| crystal | symmetry | system | method | remark | result | measured |
|---|---|---|---|---|---|---|
| monoclinic HfMoO5 | No. 6 | - | DFT (r2SCAN) | doubtful: it includes the strain energy of another functional's geometry | formation energy -2.74 eV/atom | - |
| orthorhombic Ga2AlAs3 | No. 44 | (001)-plane biaxial strain: +1.6% | GFN1-xTB (tight binding) | without LO-TO splitting | highest zone-center phonon 313 cm-1 | - |
| wolframite-type NiWO4 | - | (001)-plane biaxial strain: -0.75% | DFT (r2SCAN) | - | volume 10.5 Å³/atom | unstrained NiWO4 (P2/c): volume = 10.65 Å³/atom (diffraction) |
| CdCl2-type CoCl2 | No. 166 | (0001)-plane biaxial strain: -2.25% | DFT (LDA) | - | magnetic moment 1.00 μB/atom | - |
| orthorhombic Ge2CO6 | No. 21 | using the Si2CO6 cell parameters | DFT-PBE | doubtful | mean distance from the Ge site to its 4 nearest neighbours 1.720 Å | - |
| trigonal TiSiC2 | No. 156 | - | PET-MAD-S 1.6 (machine-learned potential) | - | volume 11.7 Å³/atom | - |
| orthorhombic IrGe | No. 62 | (001)-plane biaxial strain: -0.5% | PET-OMat-S (machine-learned potential) | - | energy relative to the unstrained cell 0.694 meV/atom; mean in-plane stress, positive in tension -1.397 GPa | - |
| YRh2Si2 | I4/mmm | at 6 GPa | revTPSS | - | volume 15.5 Å³/atom | - |
| tetragonal BAlSb2 | No. 115 | - | DFT-PBEsol | without LO-TO splitting | highest zone-center phonon 511 cm-1 | - |
| monoclinic ordered Mg0.25Cd0.25Zn0.5O | No. 6 | (100)-plane biaxial strain: +2% | HSE06@PBE | - | computed band gap 2.33 eV | - |
| monoclinic Sc2GaAl3N6 | No. 8 | +0.5% uniaxial strain parallel to [100] | DFT-PBEsol | - | volume 9.6 Å³/atom | - |
| orthorhombic Fe3Co4PtNi4 | No. 25 | - | DFT (r2SCAN) | doubtful: it includes the strain energy of another functional's geometry | formation energy -0.12 eV/atom | - |
| rhombohedral GaAlO3 | No. 155 | - | DFT-PBE | without LO-TO splitting | highest zone-center phonon 680 cm-1 | - |
| tetragonal CaPbHfTiO6 | No. 82 | (110)-plane biaxial strain: +1% | PET-MAD-S 1.6+D3(BJ) (machine-learned potential) | - | energy relative to the unstrained cell 2.332 meV/atom; mean in-plane stress, positive in tension 2.803 GPa | - |
| trigonal BaSrPbSnO6 | No. 156 | - | DFT-PBEsol | - | electron effective mass 0.44 m_e | - |
| cubic PbSrTi2O6 | No. 225 | - | DFT-PBEsol | - | formation energy -2.83 eV/atom | - |